{"formula": "URu₂Si₂", "sg": "I4/mmm", "xc": "revPBE", "remark": "in its own antiferromagnetic order", "magnetization M [μB per atom]": 0.0}
{"formula": "chalcopyrite CuFeS₂", "xc": "r2SCAN+D4", "calculated smallest direct gap [eV]": 0.70, "measured": "CuFeS2 (I-42d): smallest direct gap 0.76 eV (film, spectroscopic ellipsometry)"}